BaSr$_2$Lu$_4$O$_9$ in R3 / MACE-MPA-0 (machine-learned potential) / volume 15.7 Å³/atom
Nb$_4$Ni in Fmmm, at 8 GPa / GGA-PBEsol / volume 15.4 Å³/atom
Sr$_2$PtAgN in P4/mmm / PET-OMAD-S (machine-learned potential) / volume 21.9 Å³/atom
C3S2 in Cmce, at 1 GPa / PET-OMAD-S+D3(BJ) (machine-learned potential) (remark: doubtful: it relaxed to a cell whose proportions differ from the given one's by over 8%) / volume 16.5 Å³/atom
Ca$_2$Al$_2$Se$_5$ in P$\bar{3}$m1 / PBEsol+D3(BJ) / volume 24.3 Å³/atom
Mg$_3$Hf$_3$Ir$_3$In$_2$Ga in Imm2 / PET-OMAD-S (machine-learned potential) / volume 17.1 Å³/atom
RbCdSbBr3Cl3 in P1, -0.8% uniaxial strain along [100] / GGA-PBEsol / volume 34.5 Å³/atom
Rb$_2$CdF$_4$ in I4/mmm / HSE12 / volume 19.6 Å³/atom
spinel GeSi$_2$N$_4$ / PET-OMat-S (machine-learned potential) / volume 9.0 Å³/atom
CdCN2 in R-3m, +1.5% uniaxial strain along [11-20] / r2SCAN+rVV10 / volume 13.1 Å³/atom; vs measured: unstrained CdCN2 (R-3m): volume 13.10 Å³/atom (diffraction)
NaCl-type gallium(III) nitride / GGA-PBEsol / volume 9.4 Å³/atom; vs measured: GaN (P63mc): volume 11.52 Å³/atom (diffraction)
Ba$_3$PtAu$_2$As$_3$ in R32 / HSE03 / volume 27.1 Å³/atom